Computed values

compound & symmetry & system & theory & volume per atom [A^3/atom] & experiment \\
\hline
silicon carbide (SiC) & P3m1 & - & PBE+D3(BJ) & 10.4 & SiC (R3m): volume = 10.33 Å³/atom (diffraction) \\
cubic STO & Pm-3m & (001) biaxial strain, ε = -1.5% & PBE & 12.0 & unstrained SrTiO3 (Pm-3m): volume = 11.91 Å³/atom (diffraction) \\
B2 nickel monoaluminide & - & - & PET-OMat-S (machine-learned potential) & 12.0 & volume = 11.96 Å³/atom (diffraction) \\
RbW2O6 & Fd-3m & (001) biaxial strain, ε = -0.8% & LDA & 14.8 & - \\
orthorhombic zinc silicon nitride & - & - & PET-MAD-S 1.6 (machine-learned potential) & 10.3 & - \\
ordered Mo0.5W0.5S2 & P-6m2 & - & rev-vdW-DF2 & 18.1 & - \\
Sn2NF & Pmn2_1 & - & optB88-vdW & 19.8 & - \\
BaAg2TiSe4 & I222 & - & PET-MAD-S 1.6 (machine-learned potential) & 27.2 & - \\